Calculated properties

crystal	space group	system	method	remark	result	expt.
ZnHfO3	R3c	-	PBE0@PBE	-	theoretical electronic band gap 6.22 eV	-
Hf2TiMoC4	C2/m	uniaxial strain ∥ [010]: -0.5%	WC	-	density of states within about 0.2 eV of the Fermi energy 0.351 states/eV per atom	-
vacancy-ordered double perovskite potassium hexabromostannate(IV)	Fm-3m	at the lattice parameters of K2SeBr6	DFT (PBE)	-	average nearest-neighbor distance 2.891 angstrom; average nearest-neighbor distance at the 6-coordinate Sn site 2.637 angstrom	-
Pt3Ge2	Cmcm	uniaxial strain ∥ [010]: +1.2%	SevenNet-0 (machine-learned potential)	-	energy relative to the unstrained structure 0.766 meV/atom; stress along the uniaxial loading direction (positive for tension) 1.211 GPa	-
Ba4Bi3	I-43d	-	DFT (PBEsol)	-	volume 41.1 Å³/atom	volume = 41.94 Å³/atom (diffraction)
HfMoS4	-	sheet, +1.5% biaxial strain in its plane	LDA (VWN)	-	density of states within about 0.2 eV of the Fermi energy 0.540 states/eV per atom	-
calcium metaplumbate (CaPbO3)	I4/mcm	-	r2SCAN meta-GGA	doubtful	directionally averaged hole effective mass (harmonic mean) 0.953 mₑ	-
Sr2HfTiO6	Fm-3m	ε_biax = +2.4% in the (001) plane	DFT (PBE)	-	crystal density 6.016 g/cm³; average nearest-neighbor distance 2.174 angstrom; min. O–1NN distance 1.935 angstrom; maximum first-shell bond length around oxygen 2.116 angstrom; lattice strain Δd/d_0 of the (001) planes -1.213 %	-
Zr3Ag	Pm-3m	-0.5% biaxial strain in the (001) plane	DFT (PBEsol)	-	volume 20.4 Å³/atom	unstrained Zr3Ag (P4/mmm): volume = 20.78 Å³/atom (diffraction)
WMoSe4	P-6m2	-	DFT-LDA	-	volume 19.4 Å³/atom	-
MnP-type nickel monosilicide	-	-	DFT (PBE)	-	formation energy from the elements -0.50 eV per atom	formation enthalpy = -85.9 kJ/mol, or -0.445 eV/atom
AgMnGeO4	P6222	-	PBE+U	-	volume 13.4 Å³/atom	-
CdHgSTe	P3m1	+2.4% uniaxial strain along [0001]	DFT (PBEsol)	-	mean transverse strain ε_trans -0.741 %	-
Fe7Zn5C3	Pmma	-	DFT (PBE)	-	a 10.06 angstrom; unit-cell edge length b 2.618 angstrom; c 12.23 angstrom	-
B13C2	R-3m	+0.75% biaxial strain in the (10-10) plane	DFT (PBE)	-	volume 7.5 Å³/atom	-
Nb2WMoS8	Pmm2	-1% biaxial strain in the (010) plane	optB88-vdW	-	density of states within about 0.4 eV of the Fermi energy 0.440 states/eV per atom	-
Zn3SeTe2	C222	-	vdW-DF-C09	-	volume 26.1 Å³/atom	-
Pb2HfTiO6	Pmm2	uniaxial strain ∥ [010]: -0.75%	DFT (PBE)	-	a 4.055 angstrom; unit-cell edge length b 7.952 angstrom; c 4.316 angstrom; crystal density 8.791 g/cm³; average nearest-neighbor distance 2.050 angstrom; min. Ti–1NN distance 1.764 angstrom	-
MnBi2Se2Te2	R3m	+2% biaxial strain in the (0001) plane	DFT-LDA	-	net magnetization 0.71 μ_B/atom	-
Ba2RuTaO6	P4/mmm	-	DFT (PBE)	-	net magnetization 0.10 μ_B/atom	-
LaOs3Si2	P6/mmm	-	DFT (PBE)	-	theoretical electronic band gap 0.00 eV	-
In2S2Se	Cc	ε_biax = -4.5% in the (001) plane	DFT (PBEsol)	-	maximum first-shell bond length around sulfur 2.738 angstrom; lattice strain Δd/d_0 of the (001) planes 4.609 %	-
InGa2P3	Cmc21	uniaxial strain ∥ [100]: -1%	DFT (PBE)	-	theoretical minimum vertical band gap 1.011 eV	-
ScYOsMg	F-43m	-	DFT (PBE)	-	formation energy from the elements -0.12 eV per atom	-
titanium(IV) selenide (TiSe2)	-	2D slab	GFN1-xTB (tight binding)	doubtful: the gap is so narrow that the bands may be crossed or inverted	theoretical minimum vertical band gap 0.140 eV	-
K2PtC2	P-3m1	-	DFT (PBE)	-	B_0 39 GPa	-
lanthanum zinc titanate (La2ZnTiO6)	R-3	ε_biax = -1% in the (0001) plane	DFT (PBEsol)	-	theoretical electronic band gap 3.02 eV	unstrained La2ZnTiO6 (P21/c): band gap = 3.9 eV (powder, diffuse reflectance)
LaOBiS2	-	2D slab	RPBE	-	IP 5.21 eV	-
Pb2ZrHfO6	P4mm	-	r2SCAN meta-GGA	doubtful: it includes the strain energy of another functional's geometry	total energy with respect to the Cm structure 10.79 meV/atom	-
β-GaAlO3	-	-	DFT (PBEsol)	-	theoretical electronic band gap 3.33 eV	GaAlO3 (alloy, R-3c): band gap = 6.45 eV (film, XPS energy-loss onset)
BaAl2SnO6	I-42m	-	DFT (PBEsol)	-	conduction-band effective mass 0.25 mₑ	-
caesium silver indium bromide (Cs2AgInBr6)	P4/mmm	-	DFT (PBEsol)	-	formation energy from the elements -1.26 eV per atom	-